Simulation summary

Q: What does r²SCAN give for the (10-10) face of SrRhTeO6 (#149) (outermost layer half a plane of SrO2, subsurface Te, from the bulk band edges)?
A: The CBM depth below vacuum is 4.6 eV.

Q: What does HSE06 give for the (011) face of BaYCuSe3 (#63) (outermost layer Cu, subsurface Se, from the bulk band edges)?
A: The CBM depth below vacuum is 4.0 eV.

Q: What does r²SCAN+rVV10 give for the (101) surface of In2SnTe (I-42d) (ending in half a plane of In over Te, from the bulk band edges)?
A: The CBM depth below vacuum is 4.7 eV.

Task: estimate the r²SCAN result for the (010) face of Ga3Al2P3S3 (#25) (outermost layer GaP, subsurface GaP and GaP, from the bulk band edges).
Answer: CBM depth below vacuum 3.3 eV

Q: What does r²SCAN give for the (010) face of α-iron tetraphosphide (#14) (outermost layer 2 P, subsurface Fe, 2 P, 2 P, Fe, 2 P, 2 P and Fe, from the bulk band edges)?
A: The CBM depth below vacuum is 4.0 eV.

Task: estimate the HSE06 result for the (10-10) face of hexagonal antiperovskite Ba3BiN (outermost layer Bi, subsurface Ba, from the bulk band edges).
Answer: CBM depth below vacuum 2.0 eV

Task: estimate the HSE06 result for the (103) face of germanium(II) sulfide (#129) (outermost layer S, subsurface Ge, from the bulk band edges).
Answer: CBM depth below vacuum 3.7 eV
In experiments on GeS (Pnma), the electron affinity is 4.11 eV (photoemission ionisation energy minus band gap).

Task: estimate the r²SCAN result for the (001) face of Y3BiO7 (#2) (outermost layer half a plane of Bi, subsurface O, from the bulk band edges).
Answer: CBM depth below vacuum 3.6 eV

Task: estimate the r²SCAN+rVV10 result for the (40-1) surface of Zr2SeS3 (C2/m) (ending in Se over S, Zr and S, from the bulk band edges).
Answer: CBM depth below vacuum 5.3 eV

Task: estimate the HSE06 result for the (001) face of monoclinic KHoW (outermost layer O, subsurface O and O, from the bulk band edges) (remark: 4f levels left out).
Answer: CBM depth below vacuum 3.5 eV

Q: What does r²SCAN give for the (40-1) face of Nd2Ta2O7Cl2 (#12) (outermost layer Cl, subsurface O, from the bulk band edges) (remark: 4f levels left out)?
A: The CBM depth below vacuum is 3.7 eV.

Q: What does HSE06 give for the (121) face of Li3AuS2 (#72) (outermost layer half a plane of Au, subsurface Li, from the bulk band edges)?
A: The CBM depth below vacuum is 2.1 eV.

Q: What does r²SCAN give for the (100) face of B2SeS2 (#109) (outermost layer B (out of BS), subsurface S (out of BS) and B2Se2S2, from the bulk band edges)?
A: The CBM depth below vacuum is 3.7 eV.

Q: What does r²SCAN+rVV10 give for the (001) surface of C6H8Cl2CuN2 (C2/m) (ending in 2 H over 2 H, from the bulk band edges)?
A: The CBM depth below vacuum is 3.8 eV.

Q: What does HSE06 give for the (001) face of V2O3(OH)2 (#12) (outermost layer H, subsurface O, from the bulk band edges)?
A: The CBM depth below vacuum is 3.4 eV.

Q: What does r²SCAN+U give for the (001) face of Ba2Ti6O13 (#12) (outermost layer O, subsurface Ti (out of BaTi) and O, from the bulk band edges)?
A: The CBM depth below vacuum is 2.5 eV.

Q: What does r²SCAN+U give for the (11-23) face of huntite-type terbium ferroborate (outermost layer O, subsurface 2 O, from the bulk band edges) (remark: 4f levels left out)?
A: The CBM depth below vacuum is 4.3 eV.

Q: What does HSE06 give for the (10-11) face of double perovskite La2CoFeO6 (#148) (outermost layer half a plane of Co, subsurface O, from the bulk band edges)?
A: The CBM depth below vacuum is 2.0 eV.

Q: What does r²SCAN give for the (100) surface of SrLaO2(O2) (Cm) (ending in O over La, from the bulk band edges)?
A: The CBM depth below vacuum is 3.2 eV.

Q: What does HSE06 give for the (101) face of Ba2SrAs4 (#43) (outermost layer As, subsurface As and 2 Ba, from the bulk band edges)?
A: The CBM depth below vacuum is 2.4 eV.

Q: What does HSE06 give for the (101) face of Ba3TiS5 (#140) (outermost layer half a plane of S, subsurface Ba, from the bulk band edges)?
A: The CBM depth below vacuum is 3.3 eV.

Q: What does HSE06 give for the (110) face of Ca2Bi (#139) (outermost layer half a plane of Ca, subsurface CaBi, from the bulk band edges)?
A: The CBM depth below vacuum is 2.0 eV.

Q: What does HSE06 give for the (010) face of CuSnF6 (#2) (outermost layer F, subsurface 2 F, from the bulk band edges)?
A: The CBM depth below vacuum is 5.9 eV.

Task: estimate the HSE06 result for the (001) face of orthorhombic barium metaniobate (#20) (outermost layer 3 O, subsurface 2 Nb, from the bulk band edges).
Answer: CBM depth below vacuum 3.3 eV